Simulation summary

Q: What does HSE12s give for AlGaTe3 (#9) ((100)-plane biaxial strain: -2%)?
A: The softest optical mode frequency at q = 0 (negative if unstable) is 38.86 cm^-1.

Task: estimate the DFT (LDA) result for HfTiS2Se2 (#1).
Answer: volume 20.5 Å^3/atom

Q: What does MACE-MPA-0 (machine-learned potential) give for ZrNi6Al (#123) ((110)-plane biaxial strain: -1.5%)?
A: The strain energy is 5.469 meV/atom and the average in-plane normal stress (+ tensile, − compressive) is -4.776 GPa.

Task: estimate the GW (G0W0 from HSE06) result for Tl2SeSO5 (#1).
Answer: theoretical Eg^dir 5.684 eV

Task: estimate the DFT-PBEsol result for IrSb (P63/mmc) (+1.2% uniaxial strain along [1-100]).
Answer: softest optical mode frequency at q = 0 (negative if unstable) 42.99 cm^-1

As measured, Cd2ZnSe3 (alloy, P63mc) has a band gap of 1.99 eV (295 K, photoluminescence).
Q: What does DFT-PBEsol give for Cd2ZnSe3 (#156)?
A: The theoretical band-gap energy is 0.55 eV.

In experiments on Ti3S (phase not stated), the band gap is 0 eV (metallic, no gap).
Task: estimate the LDA (VWN) result for Ti3S (#167).
Answer: theoretical band-gap energy 0.00 eV

Task: estimate the hybrid DFT (HSE06) result for Nb3Cu2 (#139).
Answer: electronic density of states near the Fermi level (within about 0.4 eV) 0.440 states/eV per atom

Task: estimate the LAK result for PbRuTeO6 (#149) (remark: doubtful: it includes the strain energy of another functional's geometry).
Answer: formation enthalpy -1.37 eV/atom

Q: What does DFT-PBEsol give for Zr3RhGa3Ge2 (#189)?
A: The softest optical mode frequency at q = 0 (negative if unstable) is 60.07 cm^-1.

Q: What does DFT-PBEsol give for RbKZn2P2 (#164)?
A: The volume is 24.6 Å^3/atom.

Q: What does PBEsol+D3(BJ) give for Mg2CdZnO4 (#160)?
A: The theoretical band-gap energy is 1.59 eV.

Q: What does DFT (r2SCAN) give for Li4Sr3SnPbN6 (#8) (in the unit cell of Li4Sr3SnGeN6)?
A: The softest optical mode frequency at q = 0 (negative if unstable) is 10.36 cm^-1, the average high-frequency dielectric constant is 5.866 and the directionally averaged long-wavelength refractive index is 2.422.

Q: What does DFT (r2SCAN) give for SrAu2GeSn (#44)?
A: The volume is 23.1 Å^3/atom.

Task: estimate the N12 result for Sr3Sc2O5Te (#123).
Answer: bulk modulus K 85 GPa

Q: What does hybrid DFT (HSE06) give for MgV2S6 (#12) ((001)-plane biaxial strain: -1.5%)?
A: The theoretical band-gap energy is 1.47 eV.

Task: estimate the DFT (r2SCAN) result for La2ScZrP4 (#10) (in the unit cell of Y2ScZrP4).
Answer: resistivity ρ at 300 K 15.6 μΩ-cm

Experimentally, unstrained LaGaO3 (Pnma) has a band gap of 4.4 eV.
Task: estimate the rev-vdW-DF2 result for orthorhombic LaGaO3 (Pnma) (+3% shear strain between [001] and [010]).
Answer: theoretical band-gap energy 3.54 eV

Q: What does GFN1-xTB (tight binding) give for Ga3P2As (#119)?
A: The volume is 23.0 Å^3/atom.

Q: What does evGW0@r2SCAN give for BaSr2HfSn2O9 (P3m1)?
A: The theoretical band-gap energy is 5.19 eV.

Task: estimate the PET-OMat-S (machine-learned potential) result for AgCo2Al3 (P4/mmm).
Answer: volume 13.3 Å^3/atom

Task: estimate the hybrid DFT (HSE06) result for Mg2Cd3Se3Te2 (#160).
Answer: theoretical Eg^dir 1.244 eV

Task: estimate the optB86b-vdW result for SrCa2LaNi (#123).
Answer: theoretical band-gap energy 0.00 eV

Q: What does DFT (r2SCAN) give for RbKBr2F2 (#63)?
A: The softest optical mode frequency at q = 0 (negative if unstable) is 40.37 cm^-1, the average high-frequency dielectric constant is 2.678 and the directionally averaged long-wavelength refractive index is 1.637.